DFT results

Mo2N in P-31m, in the V2N lattice / DFT (LDA) / density of states within about 0.2 eV of the Fermi level 0.578 states/eV per atom
HfTaVSi6 in P2 / WC / volume 14.3 Å³ per atom
NbS2 in R-3m, biaxially strained by -1.5% in the (0001) plane, cell otherwise fixed / rVV10 (remark: without LO-TO splitting) / highest zone-center phonon 388 cm⁻¹; vs experimental value: unstrained NbS2 (3-layer polytype, R3m): highest zone-centre phonon 450 cm⁻¹ (Raman spectroscopy)
NaLuTe2 in P-3m1 / DFT-PBEsol / formation energy -1.23 eV per atom
InGaBAs3 in Imm2 / DFT-HSE06 / computed band gap 0.77 eV
ordered In0.8Al0.2Sb0.6As0.4 in Imm2 / TASK / hole mass (harmonic mean over directions) 0.106 m_e
SrCu2SiSe4 in I-42m / DFT-PBEsol / volume 22.2 Å³ per atom
LaAg2Al2 in I4/mmm, under biaxial strain of -1.5% in the (110) plane / DFT-PBEsol / volume 20.6 Å³ per atom
rock-salt InN in Fm-3m, +1% uniaxial strain along [111] / GFN1-xTB (tight binding) (remark: without LO-TO splitting) / highest zone-center phonon 256 cm⁻¹; vs experimental value: InN (F-43m): highest zone-centre phonon 457 cm⁻¹ (film, Raman scattering)
ordered Mg0.5Zn0.5O in C2/m, under 10 GPa / DFT-PBEsol / volume 9.1 Å³ per atom
In3BN3P in P3m1, biaxially strained by +2% in the (11-20) plane, cell otherwise fixed / DFT-r2SCAN (remark: doubtful: the smearing may have much effect on the result; without LO-TO splitting) / highest zone-center phonon 862 cm⁻¹
Nb3Mo3AgAl in Pmm2 / DFT-PBEsol / bulk modulus 204 GPa
NaO3 in P2_1, under 10 GPa / AM05 (remark: doubtful: the cells may differ in a second way, such as a distortion that only some of them made, so their differences needn't come from the stated change) / volume 10.1 Å³ per atom; vs experimental value: NaO3 (Imm2) at ambient pressure: volume 13.33 Å³/atom (diffraction)
InAl2P2N in Imm2 / PET-OMat-S+D3(BJ) (machine-learned potential) / elastic Debye temperature 457.7 K
SnSi2 in Imm2 / DFT-PBEsol (remark: without LO-TO splitting) / highest zone-center phonon 464 cm⁻¹
Ag2TeO4 in Fddd / MACE-MPA-0 (machine-learned potential) (remark: doubtful: it relaxed to a cell whose proportions differ from the given one's by over 8%; without LO-TO splitting) / highest zone-center phonon 700 cm⁻¹